DFT results

| Compound | Space group | System | Functional | Remark | Volume [Å³ per atom] | experiment |
|---|---|---|---|---|---|---|
| Al₃As₇B₂In₂ | #160 | - | GFN1-xTB (tight binding) | - | 20.3 | - |
| AlNbW₂ | #141 | - | r2SCAN | - | 16.1 | - |
| InS₂Se₂Ta₂ | #9 | Cc order with 57% unlike pairs | PBEsol | - | 22.6 | - |
| C14H8N2 | P21 | at 1.5 GPa | HSE06+D3(BJ) | doubtful: the cell isn't fully relaxed | 9.3 | C14H8N2 (P21) at ambient pressure: volume 10.79 Å³/atom (173 K, diffraction) |
| C18H8N4Se2 | C2/m | - | r2SCAN+D3(BJ)-ATM | - | 10.6 | - |
| Co₆Hf₄InMg₃ | #6 | - | PET-OMat-S (machine-learned potential) | - | 16.4 | - |
| TaNbS5 | P4/nmm | - | r2SCAN | doubtful: it relaxed to a cell whose proportions differ from the given one's by over 8% | 27.4 | - |
| AgCdHgBSe4 | I-4 | +1% uniaxial strain along [100] | HSE06 | - | 24.1 | - |